First-principles data

According to r2SCAN+D4, Pb3Sc5 (space group P63/mcm, hexagonal) has a magnetic moment per atom of 0.05 Bohr magnetons per atom.
As measured, Pd3Fe (Pm-3m) has a saturation moment per atom of 0.975 μB (Cu3Au type (L1_2)). At the revPBE+D3 level, L12 Pd3Fe shows a magnetic moment per atom of 1.07 Bohr magnetons per atom.
According to BLYP, GaTi2 (space group P63/mmc, hexagonal) has a magnetic moment per atom of 0.00 Bohr magnetons per atom.
At the revPBE level, ferberite (FeWO4) (space group P2/c) (remark: in its own antiferromagnetic order) shows a magnetic moment per atom of 0.00 Bohr magnetons per atom.
In experiments on TiEuO3 (perovskite, slightly tetragonal at low temperature, I4/mcm), the saturation moment per atom is 1.346 μB (powder, SQUID magnetometry). According to rev-vdW-DF2, TiEuO3 (space group Pm-3m, cubic) (remark: in its own antiferromagnetic order) has a magnetic moment per atom of 0.00 Bohr magnetons per atom.
At the LAK level, cubic Laves phase Mo2Hf shows a magnetic moment per atom of 0.00 Bohr magnetons per atom.
At the r2SCAN+D3 level, Co3Al2Si3O12 (space group Ia-3d) (remark: D3 may have made this false; in its own antiferromagnetic order) shows a magnetic moment per atom of 0.00 Bohr magnetons per atom.
At the rVV10 level, Cu3Ba2O4Cl2 (space group I4/mmm, tetragonal) shows a magnetic moment per atom of 0.07 Bohr magnetons per atom.
At the r2SCAN+D3 level, CaMn2O4 (space group Pbcm) (remark: in its own antiferromagnetic order) shows a magnetic moment per atom of 0.00 Bohr magnetons per atom.
At the vdW-DF2 level, MnNa2Ge2Se6 (space group I4/mcm, tetragonal) (remark: in its own antiferromagnetic order) shows a magnetic moment per atom of 0.00 Bohr magnetons per atom.
At the PBE+D3 level, V6O13 (space group C2/m, monoclinic) shows a magnetic moment per atom of 0.21 Bohr magnetons per atom.
According to vdW-DF2, Ru2MnGe (space group Fm-3m) (remark: in its own antiferromagnetic order) has a magnetic moment per atom of 0.00 Bohr magnetons per atom.
At the PBE0 level, Be3Mn4Si3O12S (space group P-43n) (remark: in its own antiferromagnetic order) shows a magnetic moment per atom of 0.00 Bohr magnetons per atom.
According to BLYP, Rh2GdSi2 (space group I4/mmm, tetragonal) (remark: in its own antiferromagnetic order) has a magnetic moment per atom of 0.00 Bohr magnetons per atom.
At the r2SCAN0 level, orthorhombic PdTi martensite shows a magnetic moment per atom of 0.69 Bohr magnetons per atom.
At the r2SCAN+D3 level, D022 Pd3Ta shows a magnetic moment per atom of 0.00 Bohr magnetons per atom.